DFT results

wurtzite GaAs in P6_3mc (ε_[1-100] = -1.6%, uniaxial) was studied in PBEsol (remark: without LO-TO splitting), where its highest Γ-point phonon frequency equals 272 cm^-1. In the lab, GaAs (P63mc) shows a highest zone-centre phonon of 267 cm⁻¹ (nanostructure, Raman scattering at room temperature).
Within PBE+D3(BJ), PbHgSeTe in R3m (remark: without LO-TO splitting) is found to have a highest Γ-point phonon frequency of 167 cm^-1.
Within PET-OMAD-S (machine-learned potential), TaNbP2 (tantalum niobium phosphide) in Imm2 (+3% (001) biaxial strain) (remark: without LO-TO splitting) is found to have a highest Γ-point phonon frequency of 371 cm^-1.
the Cu-Li-Sn compound CuLi2Sn in Fm-3m was studied in PBE (remark: without LO-TO splitting), where its highest Γ-point phonon frequency equals 366 cm^-1.
Ti in P6/mmm (at a pressure of 2 GPa) was studied in PBEsol (remark: without LO-TO splitting), where its highest Γ-point phonon frequency equals 227 cm^-1.
cubic SrTiO3 was studied in PBE (remark: without LO-TO splitting), where its highest Γ-point phonon frequency equals 509 cm^-1. When it is measured, the highest zone-centre phonon is 546 cm⁻¹ (cubic perovskite, earlier experimental reports).
Within PET-OMat-S+D3(BJ) (machine-learned potential), SbTaCl8 in P2 (remark: without LO-TO splitting) is found to have a highest Γ-point phonon frequency of 391 cm^-1.
Within PBEsol, CuAu-ordered GaAlN2 ((110) in-plane biaxial strain of +3%, no out-of-plane cell relaxation) (remark: without LO-TO splitting) is found to have a highest Γ-point phonon frequency of 641 cm^-1.
Within PET-OMat-S (machine-learned potential), the Co-Al compound CoAl3 in P4/mmm (+1.6% (001) biaxial strain) (remark: without LO-TO splitting) is found to have a highest Γ-point phonon frequency of 286 cm^-1.
Within PET-OMat-S (machine-learned potential), Pd3Nb2Te8 in Pbam (remark: without LO-TO splitting) is found to have a highest Γ-point phonon frequency of 234 cm^-1.
Within PET-OMat-S (machine-learned potential), a sheet of CdZnCl4 (cadmium zinc chloride) (biaxial in-plane strain ε = +0.5%) (remark: without LO-TO splitting) is found to have a highest Γ-point phonon frequency of 236 cm^-1.
h-BN in P6_3/mmc was studied in LDA (remark: without LO-TO splitting), where its highest Γ-point phonon frequency equals 1396 cm^-1. Experimentally, it has a highest zone-centre phonon of 1370 cm⁻¹ (hexagonal, Lorentz oscillator parameters from literature infrared data).
Within PBE, Sn2SSe in P4/mmm (ε_[100] = +0.8%, uniaxial) (remark: without LO-TO splitting) is found to have a highest Γ-point phonon frequency of 92 cm^-1.
Within PET-MAD-S 1.6 (machine-learned potential), marcasite-type FeSe2 in Pnnm (remark: without LO-TO splitting) is found to have a highest Γ-point phonon frequency of 299 cm^-1.
Within rigid-ion Morse (force field), BaAl2ZrO6 (barium aluminum zirconium oxide) in I-42m (remark: without LO-TO splitting) is found to have a highest Γ-point phonon frequency of 828 cm^-1.
1T-TaSe2 (-1.5% (0001) biaxial strain) was studied in rev-vdW-DF2 (remark: without LO-TO splitting), where its highest Γ-point phonon frequency equals 265 cm^-1.